Task: estimate the GAM result for YInH$_6$ [R$\bar{3}$m].
Answer: mean atomic volume 10 Å^3/atom

Task: estimate the r²SCAN result for Y$_2$TiAlC [P4/mmm].
Answer: mean atomic volume 20 Å^3/atom

Experimentally, unstrained TiPdGe (P-62m) has a volume of 15.52 Å³/atom (293 K, diffraction).
Task: estimate the PET-OMat-S (machine-learned potential) result for half-Heusler TiPdGe (+1.5% (110) biaxial strain).
Answer: mean atomic volume 18 Å^3/atom

When CaF2 (Fm-3m) is measured, the volume is 13.50 Å³/atom (100 K, diffraction).
Q: What does PBEsol+D3 give for CaF2 [Fm-3m] (started as Immm)?
A: The mean atomic volume is 13 Å^3/atom.

Q: What does r²SCAN give for K$_2$AuBr$_2$Cl$_2$ [Cmmm]?
A: The mean atomic volume is 32 Å^3/atom.

Q: What does rSCAN give for TiOs2Sn [Fm-3m]?
A: The mean atomic volume is 16 Å^3/atom.

Task: estimate the r2SCAN+SOC result for WCu [P$\bar{1}$].
Answer: mean atomic volume 14 Å^3/atom

Measurements on Nb3In (Pm-3n) find a volume of 18.64 Å³/atom (diffraction).
Q: What does r2SCAN+rVV10 give for Nb$_3$In [P4/mmm]?
A: The mean atomic volume is 19 Å^3/atom.

Task: estimate the r²SCAN result for Ta$_2$CrIr [P4/mmm] (external pressure of 16 GPa).
Answer: mean atomic volume 15 Å^3/atom

Q: What does r2SCAN-L give for LiTeF$_6$ [Fm$\bar{3}$m]?
A: The mean atomic volume is 15 Å^3/atom.

Task: estimate the optPBE-vdW result for MnHgSe2 [R-3m].
Answer: mean atomic volume 25 Å^3/atom

Task: estimate the MACE-MPA-0 (machine-learned potential) result for InAl$_2$As$_2$Sb [Pm].
Answer: mean atomic volume 27 Å^3/atom

Q: What does r2SCAN+D3(BJ)-ATM give for monoclinic RbK2NaBr4 (rubidium potassium sodium bromide) [P2/m, #10] (ε_biax = +3% in the (001) plane)?
A: The mean atomic volume is 35 Å^3/atom.

Q: What does HSE06 give for ordered Ba$_{0.5}$Ca$_{0.5}$Te [P4/mmm]?
A: The mean atomic volume is 39 Å^3/atom.

Task: estimate the r²SCAN result for Sc3Au2Zn [P4/mmm].
Answer: mean atomic volume 19 Å^3/atom

Task: estimate the HSE06 result for Be$_2$SnZn$_2$Te$_5$ [Imm2].
Answer: mean atomic volume 28 Å^3/atom

Q: What does HSE06 give for Zr2AlC MAX phase [P63/mmc]?
A: The mean atomic volume is 17 Å^3/atom.

Q: What does GGA-PBEsol give for Sr2Pb4Te5S [C2/m]?
A: The mean atomic volume is 33 Å^3/atom.

Q: What does r²SCAN give for Hf$_3$NbAl$_2$ [P$\bar{3}$m1]?
A: The mean atomic volume is 19 Å^3/atom.

When PbTiO3 (P4mm) is measured, the volume is 12.66 Å³/atom (90 K, diffraction).
Task: estimate the HSE06 result for PbTiO$_3$ [C2/m].
Answer: mean atomic volume 14 Å^3/atom

Task: estimate the HSE06 result for Ga$_3$N$_2$As [I$\bar{4}$m2].
Answer: mean atomic volume 15 Å^3/atom

Task: estimate the AM05+SOC result for Mg$_2$ScAg [F$\bar{4}$3m].
Answer: mean atomic volume 20 Å^3/atom

Task: estimate the optB86b-vdW result for RbCsAg$_3$AuSb$_2$ [Cm].
Answer: mean atomic volume 37 Å^3/atom

Task: estimate the HSE06+D3(BJ) result for NbReSSe$_3$ [P3m1].
Answer: mean atomic volume 19 Å^3/atom

Task: estimate the PET-MAD-S 1.6 (machine-learned potential) result for CsBe$_4$P$_2$As [P4/mmm].
Answer: mean atomic volume 18 Å^3/atom

Q: What does GGA-PBEsol give for Sn$_5$S$_2$Se$_2$Te [R3m]?
A: The mean atomic volume is 26 Å^3/atom.

Q: What does MACE-MPA-0 (machine-learned potential) give for Pb$_6$CdSTe$_6$ [R3m] (-0.75% (0001) biaxial strain)?
A: The mean atomic volume is 33 Å^3/atom.

Task: estimate the r²SCAN result for NbZrCN [R3m].
Answer: mean atomic volume 12 Å^3/atom

Q: What does r²SCAN give for MgBeAsH [P3m1]?
A: The mean atomic volume is 13 Å^3/atom.

Task: estimate the rev-vdW-DF2 result for TeS2 [R-3m] (+1.2% uniaxial strain along [11-20]).
Answer: mean atomic volume 25 Å^3/atom

Q: What does r²SCAN give for Ca$_3$CdF$_8$ [Pm$\bar{3}$m]?
A: The mean atomic volume is 13 Å^3/atom.

Experimentally, unstrained CuO (C2/c) has a volume of 10.13 Å³/atom (diffraction).
Q: What does TM give for CuO [P42/mmc] (-1.6% uniaxial strain along [100])?
A: The mean atomic volume is 11 Å^3/atom.